DFT results

hybrid DFT (HSE06) predicts that tetragonal Ag₂GeP₂ (space group I4̄2d) has a theoretical band gap of 0.19 eV.

hybrid DFT (HSE06) gives trigonal RbLiPaBr₆ (space group P3̄1c) a theoretical band gap of 3.38 eV.

hybrid DFT (HSE06) gives C12H11BrN2O (space group P-1) a theoretical band gap of 4.03 eV.

hybrid DFT (HSE06) gives trigonal Mn₁₃FeSi₂O₂₂ (space group P3̄m1) a theoretical band gap of 0.00 eV.

hybrid DFT (HSE06) gives tetragonal Li₃TaO₄ (space group I4/mmm) a theoretical band gap of 3.07 eV. In experiments on Li3TaO4 (alloy, Fm-3m), the band gap is 4.65 eV.

DFT (r2SCAN) gives cubic HfAuGa (space group F4̄3m) a theoretical band gap of 0.71 eV.

hybrid DFT (HSE06) gives monoclinic Cu₂(OH)₃Cl (space group P2₁/c) a theoretical band gap of 3.84 eV.

hybrid DFT (HSE06) predicts that monoclinic SiBiP (space group Cc) has a theoretical band gap of 0.00 eV.

DFT (r2SCAN) predicts that cubic CuMn₅S₈ (space group F4̄3m) has a theoretical band gap of 0.00 eV.

DFT (r2SCAN) gives rhombohedral KIO₃ (space group R3c) a theoretical band gap of 3.32 eV. In the lab, KIO3 (P1) shows an optical gap of 4.02 eV (single crystal, 298 K, optical absorption edge).

hybrid DFT (HSE06) gives Ba2Pt3O8 (space group R-3m) a theoretical band gap of 1.96 eV.

hybrid DFT (HSE06) predicts that orthorhombic Eu₂ThH₈ (space group Immm) has a theoretical band gap of 0.93 eV.